Simulation summary

- Li3Cu (P63/mmc): DFT-r2SCAN V/N 15.3 Å³ per atom
- Ca2Pb4Se3Br6 (P-3m1): r²SCAN+rVV10 V/N 31.6 Å³ per atom
- GaSe (C2/m): r²SCAN+rVV10 V/N 24.7 Å³ per atom [measured: GaSe (P63/mmc): volume = 24.13 Å³/atom (diffraction)]
- YTc2Si2 (I4/mmm): DFT-r2SCAN V/N 17.1 Å³ per atom
- BePo (P63mc): DFT-HSE06 V/N 24.9 Å³ per atom
- ScRh6Ir (Fm-3m): DFT-r2SCAN V/N 14.2 Å³ per atom
- VRuAs (F-43m): DFT-r2SCAN V/N 15.8 Å³ per atom
- SrMg (Pm-3m): DFT-r2SCAN V/N 37.0 Å³ per atom
- ScHf2Sb (I-4): DFT-r2SCAN V/N 22.7 Å³ per atom
- K2NiF4-type Ba2SnO4: DFT-HSE06 V/N 16.3 Å³ per atom [measured: volume = 16.17 Å³/atom (diffraction)]
- ordered Cs0.5Na0.25Li1.25S (Cm): DFT-r2SCAN V/N 23.4 Å³ per atom
- Hg2GeS4 (I-4): DFT-r2SCAN V/N 24.0 Å³ per atom
- Na2Ca2Br3Cl3 (R3): DFT-r2SCAN V/N 28.6 Å³ per atom
- Sc2SiCl2 (P-3m1): r²SCAN+rVV10 V/N 22.1 Å³ per atom
- YRh6As4 (P-6m2): DFT-r2SCAN V/N 15.5 Å³ per atom
- Ba3H4I2 (P3m1): r²SCAN+rVV10 V/N 25.3 Å³ per atom
- CsAuO2 (Cmcm): DFT-HSE06 V/N 24.9 Å³ per atom
- Tl3SbS4 (I-43m): r²SCAN+rVV10 V/N 28.2 Å³ per atom [measured: Tl3SbS4 (P1): volume = 27.74 Å³/atom (diffraction)]
- Cs2Zn(N3)4 (I-42m): DFT-r2SCAN V/N 21.5 Å³ per atom [measured: Cs2Zn(N3)4 (Pca21): volume = 18.31 Å³/atom (diffraction)]
- NaSnVO4 (Cmcm): r²SCAN+rVV10 V/N 14.8 Å³ per atom
- TaRhGe (Pnma): DFT-r2SCAN V/N 15.2 Å³ per atom
- Sr2GaNbO6 (I4/m): r²SCAN+rVV10 V/N 12.2 Å³ per atom
- Cs2HfF6 (P-3m1): r²SCAN+rVV10 V/N 18.8 Å³ per atom [measured: volume = 19.65 Å³/atom (diffraction)]
- Ba2C6As (P-3m1): r²SCAN+rVV10 V/N 17.0 Å³ per atom
- Zr4TlC3 (R-3m): DFT-r2SCAN V/N 15.8 Å³ per atom
- beta-NaFeO2-type LiInSe2: r²SCAN+rVV10 V/N 25.9 Å³ per atom
- Sr2Mg11Cd6 (R-3m): DFT-r2SCAN V/N 24.3 Å³ per atom
- La2CO (R-3m): DFT-r2SCAN V/N 19.3 Å³ per atom
- RbBa3S4 (Pm-3m): DFT-r2SCAN V/N 33.8 Å³ per atom
- KPdTlAs2 (Cmcm): r²SCAN+rVV10 V/N 26.9 Å³ per atom
- ThRhAlSi (Cmcm): DFT-r2SCAN V/N 19.3 Å³ per atom
- La5NS4 (R-3m): DFT-r2SCAN V/N 24.0 Å³ per atom